| Compound | Space group | Case | observed | Method | Remark | Result |
|---|---|---|---|---|---|---|
| GaZn2CuSe4 | I-4 | - | - | HSE06 | - | formation energy -0.7 eV per atom |
| Cu2Sr4O7 | P2_1/c | (10-3) facet | - | r²SCAN | - | surface energy 1.0 J/m² |
| Nb2Ta2C3 | C2/m | - | - | the Boltzmann equation for a metal (r2SCAN, scaled by Ziman's formula, with PBEsol's spin-orbit correction) | - | phonon-limited resistivity at 77 K by Ziman's formula in r2SCAN, with any correction for spin-orbit coupling 2.73 μΩ cm |
| V6Mo | R-3 | (10-10) surface | - | r²SCAN | - | surface energy 2.9 J/m² |
| foordite tin niobate | - | - | - | r²SCAN | - | lattice thermal conductivity along a at 300 K by the Boltzmann equation in r2SCAN 2.16 W/(m K); lattice thermal conductivity along b at 300 K by the Boltzmann equation in r2SCAN 2.34 W/(m K); lattice thermal conductivity along c at 300 K by the Boltzmann equation in r2SCAN 2.86 W/(m K); free path beyond which half of the heat is carried at 300 K by the Boltzmann equation in r2SCAN 12.1 nm; mean lattice thermal conductivity with one isotope of each element at 300 K by the Boltzmann equation in r2SCAN 2.46 W/(m K); share of the heat-carrying phonons' scattering that is by four-phonon collisions at 300 K by the Boltzmann equation in r2SCAN 16.0 % |
| Ni5SrAs3 | Cmcm | - | - | r²SCAN | - | formation energy -0.6 eV per atom |
| Ba3SbBO3 | P63/mmc | - | - | phonons at Γ and the response to a field (r2SCAN+rVV10) | - | static permittivity, as AMSET was given it 12.6; polar phonon's effective energy 29 meV |
| CdHgPCl | Pmma | - | - | HSE06 with spin-orbit coupling | - | excess of the least direct gap over the band gap by HSE06 with spin-orbit coupling 0.00 eV; narrowing of HSE06's band gap by spin-orbit coupling -0.01 eV |
| AlSb | F-43m | - | - | an optimally tuned hybrid (PBE-based) | - | tuned share of exact exchange at short range 26.8 %; spread of the Wannier function that it's tuned on 3.85 Å² |
| rock-salt TiN | Fm-3m | double counting: following, bands: r2scan, kelvin: 600, wavelength: 633 | TiN (rock-salt (B1), Fm-3m): band gap = 0 eV (a metal, no gap) | r2SCAN+DMFT at 600 K with no U on the anions | - | paramagnet's gap in DMFT's optics 0.0 eV; reflectance at 633 nm by DMFT 82 %; absorption coefficient at 633 nm by DMFT 57.3 per μm; weight of the conductivity under 0.5 eV by DMFT, as a share of the bands' 89 %; solar absorptance of a metal's flat surface by DMFT 25 %; daylight transmittance of a 10 nm film by DMFT 70.9 % |
| chalcopyrite CaGeN2 | - | - | - | an optimally tuned hybrid with spin-orbit coupling | - | computed band gap 4.3 eV |
| BeCsSbSe3 | Cmc2_1 | - | - | r2SCAN+rVV10 | - | density 4.84 g/cm³; energy above competing phases 54 meV/atom; cohesive energy 3.42 eV/atom |
| TaCuRb2Te4 | Fddd | - | - | r2SCAN+rVV10 | - | bulk modulus 18 GPa |
| Na2Ti3O7 | P21/m | - | - | r²SCAN | - | lattice thermal conductivity in its best direction at 300 K by the Boltzmann equation in r2SCAN 2.84 W/(m K) |
| RhTmO3 | Pnma | (101) facet | - | r2SCAN+rVV10 | may be polar | surface energy 2.4 J/m² |
| strontium orthostannate | Cmce | - | optical gap = 4.6 eV (roughly, at an unstated temperature, by optical absorption) | HSE06 | - | computed band gap 4.7 eV |
| triclinic CaGe2O5 | - | - | - | r²SCAN | without LO-TO splitting | highest zone-center phonon frequency 875 cm⁻¹ |
| PdNb2S5 | C2/m | - | - | r²SCAN | - | density 4.87 g/cm³; energy above competing phases 3 meV/atom; cohesive energy 4.98 eV/atom; states at Fermi level 0.26 per eV per atom |
| TiNiLiO4 | C2/c | - | - | r2SCAN+U | - | bulk modulus 133 GPa |
| BiScSe2 | R-3m | - | - | r2SCAN+rVV10 | - | density 6.27 g/cm³; energy above competing phases 95 meV/atom; cohesive energy 4.26 eV/atom; states at Fermi level 0.15 per eV per atom |
| chalcopyrite SnMgAs2 | - | temperature: 300, mass of: Mg, mass: 112.4 | - | Boltzmann equation in r2SCAN, with Mg's mass set to 112.4 | - | share of the lattice thermal conductivity that is tunnelling between modes at 300 K by the Boltzmann equation in r2SCAN, with one element's mass changed 1.10 %; share of the heat-carrying phonons' scattering that is by four-phonon collisions at 300 K by the Boltzmann equation in r2SCAN, with one element's mass changed 11.9 %; free path beyond which half of the heat is carried at 300 K by the Boltzmann equation in r2SCAN, with one element's mass changed 256.8 nm; lattice thermal conductivity along a at 300 K by the Boltzmann equation in r2SCAN, with one element's mass changed 11.98 W/(m K); lattice thermal conductivity along b at 300 K by the Boltzmann equation in r2SCAN, with one element's mass changed 11.98 W/(m K); lattice thermal conductivity along c at 300 K by the Boltzmann equation in r2SCAN, with one element's mass changed 13.05 W/(m K) |
| AlInSb2 | P-4m2 | - | - | AMSET without the carriers' screening of phonons (r2SCAN's bands fitted to HSE06's, with spin-orbit coupling) | - | share of polar phonons in the pure crystal's scattering of holes at 600 K 86 %; ratio of the best axis's peak power factor with holes at 600 K by AMSET to the worst axis's at that doping 1.1; peak power factor with holes at 600 K by AMSET along the best axis 32.7 μW/(cm K²); conductivity with 10¹⁹ holes per cm³ at 600 K by AMSET 153 S/cm; mobility with 10¹⁹ holes per cm³ at 600 K by AMSET 96 cm²/(V s) |
| In2AgAsTe2 | Cc | temperature: 600, bands: hse06, carriers: electrons, doping: 19 | - | r2SCAN's bands fitted to HSE06's (with spin-orbit coupling) | - | band gap of the bands used, in HSE06 with spin-orbit coupling 0.50 eV |
| SnCdTl2Te4 | I-42m | - | - | r2SCAN's bands fitted to HSE06's (with spin-orbit coupling) | - | band gap of the bands used, in HSE06 with spin-orbit coupling 0.68 eV |